FeOBr (#13) by rVV10 -> net spin moment 0.00 μB/atom
LiMgPtPb (#216) by vdW-DF3-opt1 -> density of electronic states g(E) within roughly 0.2 eV on either side of the Fermi level 0.265 states/eV per atom, average Fermi velocity 9.591 10⁵ m/s
In2SnGeO7 (#8) by MACE-MPA-0 (machine-learned potential) -> heat of formation -1.73 eV per atom
Ti3Si (Fm-3m) by GGA-PBEsol -> bulk modulus B 141 GPa
Rb3NaS2 (#115) by HLE16 -> hole effective mass (harmonic mean over directions) 4.227 m_e
LiNbCoAl (#216) by mBJ -> hole effective mass (harmonic mean over directions) 0.321 m_e, median photon energy hν for optical transitions 2.080 eV
MoPt2 (#71), +1% equibiaxial strain in (010) by PBEsol+DMFT -> maximum dynamically screened moment of a d shell in the paramagnetic state 0.144 μB, highest instantaneous on-site magnetic moment of the d electrons 1.793 μB, ratio of the quasiparticle effective mass to the band mass 1.083
ZrS3 (#63), at 1.5 GPa by TPSS -> hole effective mass (harmonic mean over directions) 1.154 m_e [observed: ZrS3 (P21/m) at ambient pressure: hole mass 0.49 m_e (along a, nano-ARPES)]
YGaN2 (#12) by r2SCAN meta-GGA -> calculated minimum direct energy gap 2.210 eV
C4H8N10S8 (#2) by r2SCAN+D3(BJ) -> mass density 1.857 g/cm3, ⟨dNN⟩ 1.319 angstrom, lattice parameter along the a axis 6.386 angstrom, unit-cell parameter b 7.794 angstrom, unit-cell parameter c 9.189 angstrom, first-shell ⟨d⟩ at the S site 1.673 angstrom
BaLiSi (#194) by r2SCAN meta-GGA (remark: doubtful: it relaxed to a cell whose proportions differ from the given one's by over 8%) -> minimum optical phonon frequency ω_min at the Γ point (imaginary modes negative) 61.28 cm-1
K4Cd4As2BiSb (I4mm) by GGA-PBEsol -> minimum optical phonon frequency ω_min at the Γ point (imaginary modes negative) 36.33 cm-1
SrMg3SnN4 (#8) by r2SCAN meta-GGA -> Voigt–Reuss–Hill shear modulus 55.91 GPa, aggregate Young's modulus Y (VRH) 143.0 GPa, ν (Hill average) 0.279, polycrystalline longitudinal elastic wave velocity vl 6.453 km s⁻¹, polycrystalline transverse sound velocity 3.572 km s⁻¹
SrNiMnGe2 (I-4m2), -1.5% biaxial strain in the (110) plane by GGA-PBEsol -> lattice parameter along the a axis 4.130 angstrom, unit-cell parameter c 10.34 angstrom, mass density 6.526 g/cm3, ⟨dNN⟩ 2.554 angstrom, distance from germanium to the closest atom in its first coordination shell 2.395 angstrom, distance from Ge to its farthest first-shell neighbor 2.395 angstrom
ScGaAl2O6 (#164) by r2SCAN meta-GGA -> cell volume per atom 10.0 Å^3/atom
BaCa2NP (#123), at 1.5 GPa by HSE12s -> calculated electronic band gap 0.49 eV
HfAlGe (#63), -1.5% equibiaxial strain in (001) by SOGGA -> density of electronic states g(E) within roughly 0.2 eV on either side of the Fermi level 0.419 states/eV per atom, ΔE vs. the undeformed cell 3.822 meV per atom, half-trace of the in-plane stress tensor (compression negative) -2.394 GPa
Pb2HgS2Te (I-4m2) by HSE06 hybrid DFT -> calculated minimum direct energy gap 1.401 eV
RuGaCl6 (#148), +3% equibiaxial strain in (0001) by PBEsol+DMFT -> maximum dynamically screened moment of a d shell in the paramagnetic state 0.911 μB, highest instantaneous on-site magnetic moment of the d electrons 1.472 μB
3C-SiC by r2SCAN-L -> cell volume per atom 10.3 Å^3/atom [observed: volume 10.35 Å³/atom (diffraction)]
CeNi2P2 (#139), -1.6% equibiaxial strain in (100) by r2SCAN meta-GGA (remark: doubtful: the average over energy may be far from the value at the Fermi level itself, and can even change the other way) -> density of electronic states g(E) within roughly 0.2 eV on either side of the Fermi level 0.785 states/eV per atom
Hf2PtSe4Te2 (#8) by HSE06+D3(BJ) -> calculated electronic band gap 0.83 eV
Lu3Co2Zn (P4/mmm), on the lattice of Y3Co2Zn by GGA-PBEsol -> ⟨dNN⟩ 2.872 angstrom, first-shell ⟨d⟩ at the Lu site 3.078 angstrom
HfNi2Si2 (#139), +1% uniaxial strain parallel to [110] by r2SCAN meta-GGA -> density of electronic states g(E) within roughly 0.2 eV on either side of the Fermi level 0.478 states/eV per atom, ΔE vs. the undeformed cell 0.685 meV per atom, σ (uniaxial, tension positive) 1.917 GPa